Calculated properties

When Br7 Cl1 H8 Sr8 (space group C2/m, No. 12) (middle impurity pair) is calculated with SevenNet-l3i5+D3(BJ) (machine-learned potential), the binding energy Eb of the defect pair (negative for attraction) is -0.003 eV.

When a freestanding sheet of vanadium(IV) sulfide is calculated with DFT-PBEsol, the near-Fermi-level density of states (DOS, window half-width ≈ 0.4 eV) is 0.556 states/eV per atom, the spin polarisation near the Fermi level is -2.22 % and the maximum atom-resolved spin moment is 0.320 μB.

When the (110) facet of zinc-blende cadmium(II) selenide (12.9 Å thick film) is calculated with MS2, the valence band maximum below the vacuum level is 5.84 eV. In experiments on CdSe (phase not stated), the ionisation energy is 6.62 eV (single crystal, (110) face, 1x1 surface).

When the (110) facet of rock-salt zinc monoxide (4.6 Å thick film) is calculated with DFT (LDA) (remark: doubtful: it includes the strain energy of another functional's geometry), the surface energy σ is 2.02 J/m^2.

When the (110) facet of Au1 Ni2 Ti1 Zn2 (space group P4mm, No. 99) (6.3 Å thick film) is calculated with r2SCAN+rVV10, the workfunction is 4.65 eV.

When Pb1 S1 Se2 Sn2 (space group P3m1, No. 156) is calculated with DFT (LDA) (remark: doubtful: the k-points may have missed a band edge, or a crossing of bands), the computed largest Eg near the Fermi energy is 0.389 eV and the computed E_LUMO − E_HOMO is 0.389 eV.

We ran DFT-PBEsol on the (100) facet of Al2 In1 Sb3 (space group I-4m2, No. 119) (8.9 Å thick film) and found that its valence band maximum below the vacuum level is 4.76 eV.

We ran rev-vdW-DF2 on a sheet of AgCrP2Se6 (space group C2) (2 layers) and found that its average nearest-neighbour interatomic distance is 2.326 Å, its height difference Δz between the highest and lowest atoms is 10.09 Å and its mean layer spacing is 6.690 Å.

We ran PET-OMat-S (machine-learned potential) on neutral Mg on the Pr site (Mg_Pr) in cubic Laves phase Mg2Pr (Mg-rich case, periodic cell with 24 atoms) and found that its defect formation energy is 0.05 eV.

We ran DFT-PBEsol on Cd5 S2 Se2 Te1 (space group Imm2, No. 44) and found that its ΔEf is -0.53 eV per atom.

We ran DFT-PBE on the (11-20) facet of Al4 As5 Ga1 (space group R3m, No. 160) (6.1 Å thick film) and found that its electron affinity (EA) is 4.95 eV.

When C2 Cr1 Mo3 N2 (space group P-3m1, No. 164) is calculated with MACE-MPA-0 (machine-learned potential), the elastic stiffness coefficient c44 is 134.4 GPa, the Poisson's ratio from the Hill-averaged bulk and shear moduli is 0.317, the longitudinal acoustic velocity (polycrystalline average) is 8.452 km s⁻¹, the transverse sound velocity vt of the polycrystalline aggregate is 4.378 km s⁻¹ and the Debye characteristic temperature from elastic data is 685.0 K.

We ran DFT-PBE on Al2 Mg1 O8 Sc2 Zn1 (space group Imm2, No. 44) (remark: doubtful: it includes the strain energy of another functional's geometry) and found that its ΔH_mix relative to MgZnAl4O8 (F-43m) and MgZnSc4O8 (F-43m) is 46.43 meV atom⁻¹.

When the (100) facet of C1 Co1 Mn1 Te1 (space group Pmn21, No. 31) (4.4 Å thick film) is calculated with SevenNet-l3i5 (machine-learned potential), the surface energy σ is 1.19 J/m^2.

When Hf substituting for Ta (Hf_Ta) (site 3 of 3) in O10 Ta3 V1 (space group Amm2, No. 38) (substituted fraction x = 1/9) is calculated with DFT (r2SCAN), the total spin moment per cell is 1 μB and the maximum atom-resolved spin moment is 0.235 μB.

When the (10-10) facet of wurtzite aluminium antimonide (7.6 Å thick film) is calculated with HSE06@PBE, the computed direct gap Eg,dir is 1.761 eV. Experiment gives bulk AlSb (zincblende, F-43m) a smallest direct gap of 2.22 eV (298 K, electroreflectance).

When a neutral Hf vacancy defect (Vac_Hf) (site 1 of 2) in hafnium(IV) carbide (space group P63mc, No. 186) (supercell of 32 atoms) is calculated with MS2 (remark: doubtful), the total spin moment per cell is 2 μB.

We ran MACE-MPA-0 (machine-learned potential) on Si3CO8 (space group C2) and found that its ΔEf is -2.43 eV per atom.

When the (100) facet of Al1 Ga1 P2 (space group P-4m2, No. 115) (13.4 Å thick film) is calculated with DFT (LDA), the surface energy σ is 1.05 J/m^2.

We ran DFT (r2SCAN) on a (110) film of ZrSnS4 (about 8 Å thick ({100} on the underlying cubic axes), with Se for the outermost S) and found that its electron affinity (EA) is 5.27 eV.

We ran DFT-PBEsol on Ag4In (space group P-6m2) and found that its near-Fermi-level density of states (DOS, window half-width ≈ 0.4 eV) is 0.256 states/eV per atom.

We ran PW91 on Co3 Ru1 Si8 (space group Cmmm, No. 65) and found that its near-Fermi-level density of states (DOS, window half-width ≈ 0.4 eV) is 0.398 states/eV per atom.

We ran HSE06@PBE on GeSi3 (space group R3m) and found that its computed VBM–CBM gap is 1.06 eV.

When bismuth scandium oxide (space group R3c, No. 161) is calculated with DFT-PBE, the average volume per atom is 14.1 Å3/atom. In experiments on BiScO3 (C2), the volume is 13.73 Å³/atom (diffraction).